Simulation summary

crystal	space group	system	method	remark	result	measured
cubic Nb₆BiSb	Pm3̄	In substitutional on Sb, substituted fraction x = 1/4	PBEsol	-	electronic DOS in a window of about ±0.4 eV centered on the Fermi energy 0.911 states/eV per atom	-
HfTa4C5	R-3m	Nb substituting for Hf, 1 in 4	PBEsol	-	electronic DOS in a window of about ±0.4 eV centered on the Fermi energy 0.292 states/eV per atom	-
trigonal TiTaWN₃	P3m1	neutral O interstitial defect, supercell of 24 atoms	PBEsol	doubtful: the average over energy may be far from the value at the Fermi level itself, and can even change the other way	electronic DOS in a window of about ±0.4 eV centered on the Fermi energy 0.243 states/eV per atom	-
Ga2Al5	R-3m	neutral Ga vacancy, 28-atom cell	PBE	-	electronic DOS in a window of about ±0.4 eV centered on the Fermi energy 0.411 states/eV per atom	-
rhombohedral Hf₂CN	R3̄m	neutral C-on-N antisite, supercell of 28 atoms	r²SCAN	-	electronic DOS in a window of about ±0.4 eV centered on the Fermi energy 0.202 states/eV per atom	-
Heusler LiAg₂In	-	Sn substitutional on Li, substituted fraction x = 1/8	PBE	-	electronic DOS in a window of about ±0.4 eV centered on the Fermi energy 0.278 states/eV per atom	-
tetragonal PtNiCuAl₃	P4mm	neutral Al-on-Ni antisite, supercell of 24 atoms	r²SCAN	-	electronic DOS in a window of about ±0.4 eV centered on the Fermi energy 0.248 states/eV per atom	-
orthorhombic Sn₂Si₂CGe₃	Pmm2	Ga substitutional on Sn (next to 2 C), Ga doping level: 12.5%	LDA	-	electronic DOS in a window of about ±0.4 eV centered on the Fermi energy 0.165 states/eV per atom	-
trigonal Hf₂TaNbN₄	P3m1	neutral Nb vacancy, supercell of 32 atoms	PBE	-	electronic DOS in a window of about ±0.4 eV centered on the Fermi energy 0.309 states/eV per atom	-
hcp Ir	P6₃/mmc	substitutional Pt, substituted fraction x = 1/36	PBEsol	-	electronic DOS in a window of about ±0.4 eV centered on the Fermi energy 1.165 states/eV per atom	-
NaTlIn2C2	P-6m2	Cd substituting for Tl, 1 in 4	r²SCAN	-	electronic DOS in a window of about ±0.4 eV centered on the Fermi energy 0.272 states/eV per atom	-
stannite-type Cu₂FeGeS₄	-	-	PBE	not the ground state	electronic DOS in a window of about ±0.4 eV centered on the Fermi energy 0.319 states/eV per atom; spin polarization near E_F -48.62 %; maximum local spin moment 2.993 μ_B	ordered moment = 3.5 μB (for Fe, 4.2 K, powder neutron diffraction)
trigonal GaAlBi₂	P3m1	Si substitutional on Ga, 25% Si-doped, under +2% (0001) epitaxial strain	RPBE	-	electronic DOS in a window of about ±0.4 eV centered on the Fermi energy 0.222 states/eV per atom	-
orthorhombic RuIr₃O₈	Cmmm	-	PBEsol	-	electronic DOS in a window of about ±0.4 eV centered on the Fermi energy 0.469 states/eV per atom; Hill-averaged shear modulus G_H 103.4 GPa; polycrystalline Young's modulus (Hill) 277.9 GPa; ν (Hill average) 0.344; isotropic aggregate V_P 6.411 km/s; speed of sound (shear waves, polycrystal) 3.124 km/s	-
tetragonal Ba₂ZrMnO₆	P4/mmm	-	PBEsol	not the ground state	electronic DOS in a window of about ±0.4 eV centered on the Fermi energy 0.122 states/eV per atom; spin polarization near E_F 81.31 %; maximum local spin moment 2.772 μ_B	-
hexagonal TaW₂N₃	P6̄m2	O substitutional on N (site 3 of 4), O doping level: 5.56%	PBEsol	-	electronic DOS in a window of about ±0.4 eV centered on the Fermi energy 0.374 states/eV per atom	-